ordered Sn0.5Si3.5Ge3C [R3m]
functional: BEEF-vdW
average volume per atom: 19.9 Å^3/atom

K2SiH6 [Fm-3m]
functional: PBEsol
average volume per atom: 12.3 Å^3/atom

RhRuHf4 [P4/mmm]
functional: MS-B86bl
average volume per atom: 18.3 Å^3/atom

C26H8Br2F14N2O4 [P-1]
functional: LDA
average volume per atom: 10.5 Å^3/atom
experiment: volume = 11.57 Å³/atom (100 K, diffraction)

AgCuFe2O4 [P-6m2]
functional: r²SCAN
average volume per atom: 11.9 Å^3/atom

LuSc3In2F14 [Imm2]
functional: optB88-vdW
average volume per atom: 15.0 Å^3/atom

MnLa2CdO6 [R-3]
functional: PBEsol
average volume per atom: 12.7 Å^3/atom

Sc3TiAl2O9 [P-3m1]
functional: MACE-MPA-0 (machine-learned potential)
average volume per atom: 10.5 Å^3/atom

RbHgNO3Cl2 [P63/mmc]
functional: r²SCAN
average volume per atom: 20.6 Å^3/atom

AuK4I2Cl [Imma]
functional: r²SCAN
average volume per atom: 39.2 Å^3/atom

Ir2PdPtFe6 [P4mm]
functional: r²SCAN
remark: not the ground state; doubtful: it relaxed to a cell whose proportions differ from the given one's by over 8%
average volume per atom: 13.4 Å^3/atom

Pu2O2S [P-3m1], ε_[0001] = +2.4%, uniaxial
functional: r²SCAN
average volume per atom: 17.9 Å^3/atom
experiment: unstrained Pu2O2S (P-3m1): volume = 18.13 Å³/atom (diffraction)

PbGe2Si5 [Pmm2]
functional: r2SCAN+rVV10
average volume per atom: 22.8 Å^3/atom

MnCs2F2Cl4 [I4/mmm]
functional: WC
average volume per atom: 26.9 Å^3/atom

CuPtRhTi [Pmmm], external pressure of 6 GPa
functional: HSE12s
average volume per atom: 13.3 Å^3/atom

Ba4AsSe3 [Pm-3m]
functional: rMS-RPBEl
average volume per atom: 37.9 Å^3/atom